Computed values

At the DFT (r2SCAN) level, intermetallic Mn2Pd4GaSn (space group R-3m, rhombohedral) shows a volume of 15.5 Å³/atom.
According to DFT (r2SCAN), rubidium silver fluoride (Rb3AgF8) (space group P63mc, hexagonal) has a volume of 17.9 Å³/atom.
According to r2SCAN+rVV10, C10H9N3O2 (space group P21, monoclinic) has a volume of 9.3 Å³/atom. Experiment gives it a volume of 9.95 Å³/atom (298 K, diffraction).
According to r2SCAN+rVV10, K2Hg3Si2S8 (space group C2) has a volume of 24.9 Å³/atom.
According to r2SCAN+rVV10, MgIn2I6 (space group R3) has a volume of 40.0 Å³/atom.
At the DFT (r2SCAN) level, intermetallic W2Ir9Pt (space group P4/mmm, tetragonal) shows a volume of 14.5 Å³/atom.
According to r2SCAN+rVV10, C2H8N6O2 (space group Pna21, orthorhombic) has a volume of 8.2 Å³/atom. Experiment gives C2H8N6O2 (Pna21) a volume of 8.52 Å³/atom (153 K, diffraction).
At the DFT (r2SCAN) level, Cr3Si (trichromium silicide) (space group Pm-3n, cubic) shows a volume of 11.5 Å³/atom. In experiments on Cr3Si (Pm-3n), the volume is 11.81 Å³/atom (diffraction).
According to DFT (r2SCAN), thulium nickel boride (Tm3Ni7B2) (space group P63/mmc, hexagonal) has a volume of 12.7 Å³/atom.
At the DFT (r2SCAN) level, intermetallic Sc6Zr3In (space group P21/m, monoclinic) shows a volume of 23.7 Å³/atom.
At the DFT (r2SCAN) level, intermetallic Ca2Zn6Al (space group P-3m1, trigonal) shows a volume of 18.5 Å³/atom.
At the DFT (r2SCAN) level, NiS2Te (space group R-3m, rhombohedral) shows a volume of 19.9 Å³/atom.
At the DFT (r2SCAN) level, intermetallic PtCu4Au (space group Immm, orthorhombic) shows a volume of 13.3 Å³/atom.
According to r2SCAN+rVV10, C12H14N2O2 (space group P-1, triclinic) has a volume of 8.4 Å³/atom.
At the DFT (r2SCAN) level, Ni5Al2 (space group Cccm) shows a volume of 11.5 Å³/atom.
At the DFT (r2SCAN) level, thallium strontium rhodium oxide (TlSr3RhO6) (space group R-3c, rhombohedral) shows a volume of 14.3 Å³/atom.